Simulation summary

Q: What does PBEsol give for Zr2Pd2LiAg in Amm2?
A: The E$_{f}$ is -0.41 eV atom⁻¹.

Task: estimate the HSE06 result for Ga$_{4}$AlPAs$_{4}$ in No. 160 (-2.25% (0001) biaxial strain, out-of-plane dimension fixed).
Answer: softest optical mode frequency at q = 0 (negative if unstable) 47.85 cm^-1

Q: What does PBEsol give for Gd$_{3}$RbTl$_{2}$S$_{6}$ in No. 12?
A: The volume per atom is 26.0 Å^3/atom.

Task: estimate the PBEsol result for YSi$_{2}$ in No. 191.
Answer: unit-cell edge length a 4.071 Å, unit cell dimension c 3.890 Å, density ρ 4.315 g/cm³ and average nearest-neighbor distance ⟨d$_{NN}$⟩ 2.584 Å
Experimentally, it has a = 3.83, c = 4.14 Å (diffraction) and a density of 4.265 g/cm³ (hexagonal, X-ray).